Calculated properties

[r²SCAN] MgPd2Si2 (101) in #139: surface energy = 0.97 J/m²
[r²SCAN] Co5Ni in P4/mmm: bulk modulus B0 = 200 GPa
[r²SCAN] LaScO3 in R3c: magnetic moment per atom = 0.00 μB/atom
[r²SCAN] SrFeON in #24: magnetic moment per atom = 0.00 μB/atom
[r²SCAN] CrFeP in #62: maximum on-site magnetic moment = 2.64 μB, saturation magnetization = 0.00 T, energy change from FM to the most stable non-FM ordering = -295 meV per magnetic atom
[r²SCAN] WTc4N3 in #187: bulk modulus B0 = 362 GPa
[r²SCAN] Sc4OsSnBi2 in #123 (remark: the magnetic order is undecided): maximum on-site magnetic moment = 0.50 μB, saturation magnetization = 0.00 T, absolute spin polarisation at the Fermi level = 0.0 %, energy change from FM to the most stable non-FM ordering = -2 meV per magnetic atom
[r²SCAN] MnMoO4 in F-43m: mean atomic volume = 27.0 Å³/atom [experiment: MnMoO4 (C2/m): volume 14.23 Å³/atom (diffraction)]